compound	space group	system	method	volume [Å³ per atom]	measured
Na2CdSnS4	I-4	-	DFT-r2SCAN	26.7	-
Ba2Co2Zn	R-3m, rhombohedral	-	DFT-PBEsol	28.2	-
rhombohedral SnTe	-	-	r²SCANh	33.1	SnTe (Fm-3m): volume 31.55 Å³/atom (diffraction)
Al3BP3As	Pmm2	-1.5% biaxial strain in the (001) plane	DFT-PBEsol	18.1	-
TiGaTa2C4	P2/m, monoclinic	-	DFT-PBEsol	10.6	-
Ca10CuAg	I4/mmm, tetragonal	biaxially strained by -2.4% in the (110) plane	DFT-HSE06	36.0	-
Ca3Zn2Ga	P4/mmm, tetragonal	-	DFT-r2SCAN	24.3	-
HgZn4Te5	R3m, rhombohedral	under 1 GPa	DFT-r2SCAN	29.3	-
ZrTa3Ge4Te4	I4mm, tetragonal	-	r²SCAN+D3(BJ)	22.1	-
Hg4At3Br5	Cm, monoclinic	-	rVV10	35.6	-
Li2CdGeSe4	I-42m, tetragonal	-	optB88-vdW	22.6	-
Pt5Au	P4/mmm, tetragonal	biaxially strained by +2.4% in the (001) plane	optB88-vdW	16.2	-
Hf3TiS8	R-3m, rhombohedral	-	DFT-r2SCAN	22.2	-
PbCdSTe	R3m, rhombohedral	-	DFT (LDA)	30.3	-
Sc3Te2Se	P-3m1, trigonal	uniaxial strain ∥ [0001]: -4.5%	vdW-DF3-opt2	23.0	-
NiIn2	Fm-3m	-	OFR2	19.2	-